We ran MACE-MPA-0 (machine-learned potential) on the (0 1 0) surface of BrClCs₂O₆ (space group Cm, #8) (9.6 Å slab) and found that its γ_surf is 0.18 J/m^2.

We ran PBE+D3(BJ) on Nb₂PdS₆ (space group C2/m, #12) and found that its electronic DOS in a window of about ±0.2 eV centered on the Fermi energy is 0.159 states/eV per atom.

We ran DFT-HSE06 on the (1 1 0) surface of rock-salt CaTe (20.0 Å slab) and found that its calculated direct band gap is 2.111 eV.

We ran GFN1-xTB (tight binding) on N substituting for C (N_{C}) (site 3 of 5) in C₅Si₄Ta (space group R3m, #160) (1 in every 20 substituted) and found that its electronic DOS in a window of about ±0.4 eV centered on the Fermi energy is 0.226 states/eV per atom.

We ran PBE0 on the (11-20) surface of ScCdInO4 (space group R3m) (5.1 Å film) and found that its ionisation energy is 6.53 eV.

When P substituting for N (P_{N}) (site 2 of 2) in C₂Hf₅N₃ (space group C2/m, #12) (1 in every 9 substituted) is calculated with DFT-r2SCAN, the substitutional energy is 2.89 eV.

When the (112̄0) surface of As₂CdSn (space group R3̄m, #166) (8.0 Å slab) is calculated with DFT-PBEsol, the γ_surf is 0.59 J/m^2.

We ran PBE+D3(BJ) on TaWS4 (space group Cm) and found that its volume per atom is 17.9 A^3/atom.

We ran DFT-r2SCAN on a neutral S vacancy defect (Vac_{S}) in BaS₂ (space group C2/c, #15) (24-atom simulation cell) and found that its avg. 1NN radial relaxation around the defect (+ outward, − inward) is -0.506 Å and its maximum host-atom displacement is 0.509 Å.

We ran DFT-PBEsol on the (112̄0) surface of CsF₆Nb (space group R3̄, #148) (4.0 Å slab) and found that its ionisation energy is 9.41 eV.

When the (11-20) surface of Mg2SSe (space group R-3m) (5.6 Å film) is calculated with RPBE, the γ_surf is 0.88 J/m^2.

We ran DFT-r2SCAN on InO₃Sc (space group R32, #155) and found that its volume per atom is 12.3 A^3/atom.

When the (0 1 0) surface of GeNiPtSi (space group P2₁/m, #11) (5.3 Å slab) is calculated with DFT-r2SCAN (remark: doubtful: the cell's symmetry or starting geometry may have kept it from a lower structure), the γ_surf is 1.54 J/m^2.

We ran HSE06@PBE on the (0001) surface of A-type Lu₂O₃ (space group P3̄m1, #164) (17.2 Å slab) and found that its conduction band minimum below the vacuum level is 2.28 eV. Experimentally, Lu2O3 (Ia-3) has an electron affinity of 2 eV.

When GeMgN₄SiZn (space group P1, #1) is calculated with DFT-r2SCAN, the density is 4.661 g/cm3, the mean NN distance is 1.844 Å, the unit cell dimension a is 5.087 Å, the unit-cell edge length b is 5.363 Å, the unit-cell parameter c is 6.436 Å and the Zn–neighbour distance averaged over the 4 closest atoms is 2.055 Å.

When Pb substituting for vanadium (Pb_{V}) in N₄VZr₃ (space group P4/mmm, #123) (1 in every 4 substituted) is calculated with DFT-PBE, the unit cell dimension a is 4.572 Å, the unit-cell parameter c is 4.583 Å, the average distance from the dopant site to its 6 nearest neighbors is 2.495 Å and the relative change in volume per atom is 3.472 %.

We ran DFT-PBE on AsBiGa₂ (space group P3m1, #156) and found that its volume per atom is 28.5 A^3/atom.

When a neutral Cu vacancy defect (Vac_{Cu}) (site 2 of 3) in Cu₅NiSn₂ (space group Pmm2, #25) (32-atom simulation cell) is calculated with DFT-PBE, the avg. 1NN radial relaxation around the defect (+ outward, − inward) is -0.016 Å and the maximum host-atom displacement is 0.122 Å.

When the (100) surface of NbPO5 (space group P4/nmm) (12.9 Å film) is calculated with DFT-PBEsol, the γ_surf is 1.23 J/m^2.

We ran DFT-r2SCAN on Ca substituting for Y (Ca_{Y}) in M-O₄TaY (1 in every 4 substituted) and found that its calculated largest gap near EF is 4.597 eV and its calculated HOMO-LUMO gap is 0.000 eV. In experiments on undoped O4TaY (C2/c), the optical gap is 5.0 eV (single crystal, absorption edge from Tauc plots of polarized transmittance).

We ran DFT-PBE on Ti4GeSi7 (space group C2) and found that its electronic DOS in a window of about ±0.4 eV centered on the Fermi energy is 0.364 states/eV per atom.

We ran LAK on neutral interstitial Mg (Mgᵢ) in AsMg₃Sb (space group Pmm2, #25) (vs. pure elements, 30 atoms/cell) (remark: doubtful: it includes the strain energy of another functional's geometry) and found that its energy of formation is 1.57 eV.

We ran DFT-PBE on a film, in (110) orientation, of CTa (thickness ≈ 8 Å) and found that its WF is 4.00 eV.

We ran HSEsol on In₂N₈Sc₅Y (space group R3m, #160) and found that its calculated largest gap near EF is 1.631 eV and its calculated HOMO-LUMO gap is 1.631 eV.